DFT results

Q: What does GGA-PBE give for ordered In₀.₅Ga₀.₅As [Cm] ([100] axis strained uniaxially by -2.4%)?
A: The longest center-to-vertex distance in the As coordination polyhedron is 2.669 Å and the mean lateral strain ε_lat is 0.637 %.

Task: estimate the PET-OMat-S+D3(BJ) (machine-learned potential) result for ordered W₀.₂₅Mo₀.₇₅S₂ [Imm2] ((010)-plane biaxial strain: +3%, cell clamped out of plane).
Answer: strain energy E_s 25.94 meV atom⁻¹ and average of the two in-plane principal stresses (tension taken as positive) 7.482 GPa

Q: What does SCAN give for Sr2ZrHfO6 [Pmm2] (remark: doubtful: it includes the strain energy of another functional's geometry)?
A: The ΔH_f is -3.68 eV per atom.

Q: What does WC give for Hf₃CN₂ [C2/m] (biaxial ε_∥ = -3%, (001) plane)?
A: The density of electronic states g(E) within roughly 0.4 eV on either side of the Fermi level is 0.243 states/eV per atom.

Task: estimate the GFN1-xTB (tight binding) result for GeSi8C [Imm2].
Answer: cell volume per atom 19.6 Å^3/atom

Task: estimate the r²SCAN result for GaIn₂P₂Sb [Imm2] (in the unit cell of In₂GaAs₂Sb).
Answer: softest optical mode frequency at q = 0 (negative if unstable) 65.50 cm^-1

Q: What does PBE+D3(BJ) give for WAsBr [P-6m2] (under 1.5 GPa)?
A: The lattice parameter a is 3.110 Å, the unit cell dimension c is 13.41 Å, the ρ is 10.01 g cm⁻³, the ⟨d_NN⟩ is 2.622 Å, the minimum distance from As to its nearest neighbors is 2.595 Å and the longest center-to-vertex distance in the As coordination polyhedron is 2.595 Å.

Task: estimate the SevenNet-l3i5 (machine-learned potential) result for HgBa2MnO4 [P4/mmm].
Answer: C44 10.98 GPa, polycrystalline Poisson's ratio ν (Hill average) 0.215, longitudinal sound velocity v_l (polycrystalline) 2.995 km/s, polycrystalline shear wave velocity 1.804 km/s and θ_D from elastic constants 224.2 K

Q: What does SevenNet-l3i5 (machine-learned potential) give for Al₃Zr₁₀Sb₃ [P-62m] (biaxial ε_∥ = -2.4%, (0001) plane)?
A: The strain energy E_s is 14.61 meV atom⁻¹ and the average of the two in-plane principal stresses (tension taken as positive) is -4.789 GPa.

Q: What does GGA-PBE give for ordered YRe₂Si₀.₅Ge₀.₅C [Amm2]?
A: The density of electronic states g(E) within roughly 0.2 eV on either side of the Fermi level is 0.471 states/eV per atom.

Q: What does GGA-PBE give for ordered MnSe₀.₅Te₀.₅ [P-6m2] (biaxial ε_∥ = +1.6%, (0001) plane)?
A: The ε_⊥ (normal to the (0001) plane) is -1.247 %.

Experimentally, CuInO2 (R-3m) has a = 3.29, c = 17.39 Å (3-layer polytype, powder).
Task: estimate the GGA-PBEsol result for delafossite copper indium oxide [R-3m].
Answer: ρ 6.380 g cm⁻³, ⟨d_NN⟩ 1.915 Å, lattice parameter a 3.310 Å, unit cell dimension c 17.31 Å and mean distance between the indium site and the 6 closest atoms 2.186 Å

Q: What does GGA-PBE give for InTl₂LiF₆ [Fm-3m]?
A: The lattice parameter a is 8.576 Å, the ρ is 6.788 g cm⁻³, the ⟨d_NN⟩ is 2.306 Å, the minimum distance from In to its nearest neighbors is 2.119 Å and the longest center-to-vertex distance in the In coordination polyhedron is 2.119 Å.

Q: What does GGA-PBEsol give for PbAl2S4 [Cccm] (-2% biaxial strain in the (001) plane) (remark: doubtful)?
A: The orientationally averaged effective hole mass (harmonic average) is 0.915 m_0.

Task: estimate the RPBE result for CuSnO₂ [Pm].
Answer: computed electronic band gap 0.00 eV

Q: What does GGA-PBEsol give for Nb₂Ta₂CN₃ [P4/mmm] (under 6 GPa)?
A: The density of electronic states g(E) within roughly 0.2 eV on either side of the Fermi level is 0.452 states/eV per atom.

Task: estimate the GGA-PBEsol result for wurtzite beryllium telluride [P6₃mc] (biaxial ε_∥ = -1.5%, (0001) plane).
Answer: cell volume per atom 21.5 Å^3/atom

Q: What does PBE+U give for LiCoOSe [R3m] (at 1.5 GPa)?
A: The cell volume per atom is 12.6 Å^3/atom.

Task: estimate the r²SCAN result for ordered Sn₀.₅Ge₀.₅O₂ [I-4m2] ([001] axis strained uniaxially by +1.2%).
Answer: cell volume per atom 12.1 Å^3/atom

Task: estimate the MACE-MPA-0 (machine-learned potential) result for GeSi3O8 [C2] (-0.5% biaxial strain in the (001) plane).
Answer: cell volume per atom 15.5 Å^3/atom

Task: estimate the r²SCAN+rVV10 result for MoZr₂N₃ [P-3m1] ([0001] axis strained uniaxially by -2.4%).
Answer: density of electronic states g(E) within roughly 0.2 eV on either side of the Fermi level 0.508 states/eV per atom

Q: What does PET-OMAD-S+D3(BJ) (machine-learned potential) give for zinc-blende cuprous chloride ([110] axis strained uniaxially by +3%)?
A: The strain energy E_s is 0.969 meV atom⁻¹ and the σ_uniaxial (tensile > 0) is 0.635 GPa.

Q: What does PET-OMat-S (machine-learned potential) give for Nb₂Ta₄N₃ [Cm] (biaxial ε_∥ = +1%, (001) plane)?
A: The strain energy E_s is 2.992 meV atom⁻¹ and the average of the two in-plane principal stresses (tension taken as positive) is 3.520 GPa.

Q: What does r²SCAN give for Ti₂SrSnO₆ [P4mm]?
A: The ΔH_f is -2.94 eV per atom.